orthorhombic magnesium germanium nitride (space group Pna2_1) | PBE+D3 | calculated smallest direct gap: 2.635 eV [measured: MgGeN2 (Pna21): band gap 4.28 eV (film, optical transmittance)]
NaBa3BiO6 (space group R-3c), uniaxial strain ∥ [1-100]: +1% | LDA | calculated smallest direct gap: 2.223 eV
orthorhombic barium chloride (space group Pnma), +0.75% biaxial strain parallel to (100) | r2SCAN+rVV10 | calculated smallest direct gap: 5.529 eV
KLaZr2O6 (space group P4/mmm) | PBE0@PBE | calculated smallest direct gap: 5.842 eV
CaCl2 (calcium chloride) (space group P4_2/mnm) | GW (G₀W₀@PBE) | calculated smallest direct gap: 8.410 eV [measured: CaCl2 (Pnnm): band gap 10.5 eV (single crystal, XPS and quantum yield)]
MgZnO2 (space group P3m1) | r2SCAN | calculated smallest direct gap: 2.112 eV [measured: MgZnO2 (alloy, P63mc): band gap 4.5 eV (film)]
beta-silicon nitride, +2.25% (11-20) biaxial strain, out-of-plane dimension fixed | PBE0@PBE | calculated smallest direct gap: 6.442 eV [measured: unstrained Si3N4 (Fd-3m): band gap 4.85 eV (powder, soft X-ray emission and absorption)]
SnZn2O3 (space group P6_3mc) | HSE06@PBE | calculated smallest direct gap: 1.404 eV